Simulation summary

Q: What does WC give for rutile GeO2 [P42/mnm]?
A: The ΔE_f is -1.62 eV atom⁻¹.
Measurements on GeO2 (P42/mnm) find a formation enthalpy of -580.1 kJ/mol (298.15 K).

Q: What does PET-OMat-S (machine-learned potential) give for Al₅PtTi₂ [No. 3]?
A: The volume per atom is 15.9 Å^3/atom.

Task: estimate the DFT (LDA) result for InB₃N₄ [No. 44] (remark: doubtful: it includes the strain energy of another functional's geometry).
Answer: ΔE_f -0.34 eV atom⁻¹

Q: What does PBE+U give for AlCoBa₂O₅ [No. 74]?
A: The length of lattice vector a is 5.752 Å, the length of lattice vector b is 15.26 Å and the c-axis lattice parameter is 5.757 Å.

Q: What does PET-MAD-S 1.6 (machine-learned potential) give for CdZnSeTe [R3m] (+0.5% uniaxial strain along [1-100])?
A: The volume per atom is 28.7 Å^3/atom.

Task: estimate the HSE06@PBE result for beta-gallium oxide.
Answer: calculated minimum direct energy gap 4.025 eV
When it is measured, the smallest direct gap is 4.9 eV (β, ARPES).

Q: What does DFT-PBEsol give for Ni₉CoFeMn [No. 99]?
A: The density of electronic states g(E) within roughly 0.4 eV on either side of the Fermi level is 1.086 states/eV per atom, the spin polarisation in the vicinity of the Fermi level is -47.09 % and the highest spin moment of any atom is 3.215 Bohr magnetons.

Task: estimate the HSE06@PBE result for GaAl3P2As2 [Pm] (+1.6% uniaxial strain along [001]).
Answer: calculated minimum direct energy gap 1.980 eV

Task: estimate the DFT-PBEsol result for zinc indium sulfide [No. 82].
Answer: directional harmonic mean hole mass ⟨1/m_h*⟩⁻¹ 0.382 m₀

Q: What does PET-OMAD-S (machine-learned potential) give for PbSi₂C₂Sn [No. 44]?
A: The ΔE_f is 0.31 eV atom⁻¹.

Task: estimate the DFT-PBEsol result for Cd₁₃Na [No. 226].
Answer: crystal density 7.713 g/cm3, mean nearest-neighbour distance 2.925 Å, length of lattice vector a 13.67 Å and average Na-site bond length (24 nearest neighbors) 3.962 Å

Task: estimate the PET-OMAD-S (machine-learned potential) result for ZnCd₃Te₄ [No. 156].
Answer: Hill shear modulus 15.35 GPa, E_Hill 41.00 GPa, elastic constant C11 61.53 GPa, elastic constant C12 33.54 GPa, elastic constant C13 27.00 GPa and elastic constant C33 77.19 GPa

Task: estimate the DFT-PBE result for gallium [No. 220].
Answer: density of electronic states g(E) within roughly 0.2 eV on either side of the Fermi level 0.428 states/eV per atom

Q: What does MACE-MPA-0 (machine-learned potential) give for W2MoO9 [Cmmm] (+1% biaxial strain in the (001) plane)?
A: The volume per atom is 15.9 Å^3/atom.

Task: estimate the DFT-PBEsol result for Mn2SSe [P3m1] (+0.8% biaxial strain in the (10-10) plane) (remark: not the ground state).
Answer: net spin moment 2.45 Bohr magnetons per atom

Task: estimate the DFT-PBEsol result for Ti₂HfBa₃O₉ [No. 38].
Answer: ΔE_f -3.34 eV atom⁻¹

Q: What does DFT-PBEsol give for PbInCo₃S₂ [No. 166] ((0001) plane strained biaxially by -1.5%)?
A: The (0001) out-of-plane strain is 0.887 %.

Q: What does RPBE give for TiAl₂PbO₆ [No. 123] (remark: doubtful: it includes the strain energy of another functional's geometry)?
A: The ΔE_f is -1.93 eV atom⁻¹.

Task: estimate the DFT (LDA) result for NiPt [R-3m].
Answer: net spin moment 0.47 Bohr magnetons per atom
Measurements on NiPt (disordered, Fm-3m) find a saturation moment per atom of 0.25 μB (disordered, vibrating sample magnetometer).

Task: estimate the DFT-PBE result for Cr₄AlCuS₈ [No. 216] (under uniaxial strain of +1% in the [111] direction).
Answer: highest spin moment of any atom 2.906 Bohr magnetons, strain energy 0.622 meV atom⁻¹ and stress along the uniaxial loading direction (positive for tension) 1.232 GPa
Measurements on unstrained Cr4AlCuS8 (F-43m) find an ordered moment of 2.2 μB (for Cr, 2 K, powder neutron diffraction).

Q: What does DFT-r2SCAN give for zinc-blende boron nitride ((001) plane strained biaxially by +1%)?
A: The calculated minimum direct energy gap is 9.298 eV.
Experimentally, BN (hexagonal layered, P63/mmc) has a smallest direct gap of 6.36 eV (film, 300 K, photocurrent excitation spectroscopy).

Q: What does optB88-vdW give for MoWS₄ [No. 187]?
A: The Hill shear modulus is 40.12 GPa, the E_Hill is 99.07 GPa, the elastic constant C11 is 233.4 GPa, the elastic constant C12 is 59.37 GPa and the elastic constant C13 is 12.74 GPa.

Q: What does PBE0 give for Ge₄SeS₃ [No. 6] (remark: doubtful: it includes the strain energy of another functional's geometry)?
A: The energy relative to the R3m ordering is 0.424 meV atom⁻¹.

Task: estimate the SevenNet-l3i5 (machine-learned potential) result for Ce₂BeAs₂Te [No. 187] (remark: doubtful: it relaxed to a cell whose proportions differ from the given one's by over 8%).
Answer: lowest zone-centre optic mode frequency (negative when imaginary) -111.6 cm-1

Task: estimate the DFT-PBE result for GaInAsP [No. 25].
Answer: ΔE_f -0.29 eV atom⁻¹

Task: estimate the GFN1-xTB (tight binding) result for GeSi₃C₄ [No. 156] (under uniaxial strain of +0.75% in the [0001] direction).
Answer: volume per atom 11.6 Å^3/atom

Task: estimate the DFT-r2SCAN result for In₈TeSeS₆ [No. 8] ((010) plane strained biaxially by -0.5%).
Answer: calculated minimum direct energy gap 1.799 eV

Task: estimate the DFT-PBEsol result for Ru₂CoHf₃B₃ [No. 38] ((100) plane strained biaxially by +1%).
Answer: volume per atom 12.4 Å^3/atom

Task: estimate the DFT-PBEsol result for Al₈Cu₃Ir [No. 5].
Answer: length of lattice vector a 7.660 Å, length of lattice vector b 6.025 Å, c-axis lattice parameter 7.875 Å, crystal density 5.608 g/cm3, mean nearest-neighbour distance 2.494 Å and interaxial angle β in the conventional cell 102.7 degrees

Q: What does DFT (LDA) give for Ti2MnFe [P4/mmm]?
A: The density of electronic states g(E) within roughly 0.2 eV on either side of the Fermi level is 0.795 states/eV per atom, the mean Fermi velocity ⟨v_F⟩ is 3.338 10⁵ m/s, the spin polarisation in the vicinity of the Fermi level is -13.47 % and the highest spin moment of any atom is 0.284 Bohr magnetons.

Q: What does WC give for β-silicon nitride ((101̄0) plane strained biaxially by -0.75%)?
A: The electron effective mass m* is 0.50 m₀.
In experiments on Si3N4 (amorphous), the electron mass is 0.5 m_e (film, approximate value).

Task: estimate the DFT (LDA) result for Co2ZnSn [P4/mmm] (spins alternating (110) planes).
Answer: calculated E_gap 0.00 eV